Calculated properties

monoclinic TaNb2VO8 [P2/m], -0.5% biaxial strain in the (100) plane | DFT (PBE) | volume: 11.7 Å³ per atom
MoSSe [P-6m2], +2% uniaxial strain along [11-20] | GFN1-xTB (tight binding) (remark: doubtful: it relaxed to a cell whose proportions differ from the given one's by over 8%) | volume: 19.2 Å³ per atom
trigonal AlBaGeH [P3m1] | CHGNet 0.3.0 (machine-learned potential) | volume: 22.0 Å³ per atom; vs measured: volume = 21.32 Å³/atom (300 K, diffraction)
Ti2NbVO8 [Pmmm], -2% biaxial strain in the (100) plane | SevenNet-0 (machine-learned potential) | volume: 10.9 Å³ per atom
tetragonal HfBa2O4 [I4/mmm] | DFT (PBEsol) | volume: 16.5 Å³ per atom
HfSi5C5Sn [P3m1], at 5 GPa | PET-OMat-S (machine-learned potential) | volume: 12.8 Å³ per atom
rutile VO2 [P42/mnm], +1.2% biaxial strain in the (110) plane | DFT (PBEsol) | volume: 9.8 Å³ per atom; vs measured: unstrained VO2 (P42/mnm): volume = 9.77 Å³/atom (diffraction)
Ta3Nb2C5 [C2/m], +2% uniaxial strain along [010] | DFT (r2SCAN) | volume: 11.3 Å³ per atom
trigonal Se [P3221], +0.8% biaxial strain in the (0001) plane | DFT (LDA) | volume: 23.3 Å³ per atom; vs measured: unstrained Se (P3221): volume = 27.10 Å³/atom (diffraction)
GaAlO3 [Cm], +1.6% uniaxial strain along [001] | DFT (PBEsol) | volume: 10.0 Å³ per atom
monoclinic Al6P2As3Sb [Cm], +0.8% uniaxial strain along [001] | DFT (PBE) | volume: 23.7 Å³ per atom
trigonal AlGaInAs3 [P3m1] | DFT (PBE) | volume: 25.5 Å³ per atom
V2Se5 [I4/mmm], at 2 GPa | PET-OMat-S (machine-learned potential) | volume: 33.6 Å³ per atom
tetragonal SbGaAs2 [P-4m2] | PET-OMat-S (machine-learned potential) | volume: 29.0 Å³ per atom
monoclinic WNbS4 [Cm], -1.5% uniaxial strain along [010] | r²SCAN+D3(BJ) | volume: 18.3 Å³ per atom
hexagonal Pt3Ru5 [P-6m2] | DFT (PBEsol) | volume: 14.0 Å³ per atom